[rev-vdW-DF2] iridium diselenide (space group P-3m1, #164), (0001) biaxial strain, ε = +2.4%: cell volume per atom = 20.8 Å3/atom [expt.: unstrained IrSe2 (Pnma): volume 19.35 Å³/atom (diffraction)]
[PBE+U] ordered CuSn0.5Ge0.5O3 (space group R3, #146): net magnetization = 0.20 Bohr magnetons per atom
[DFT (PBE)] Sc3In3AlN7 (space group Cm), +1% biaxial strain in the (001) plane: calculated minimum direct energy gap = 1.368 eV
[PBE+D3(BJ)] WReS2Se2 (space group R3m): cell volume per atom = 18.3 Å3/atom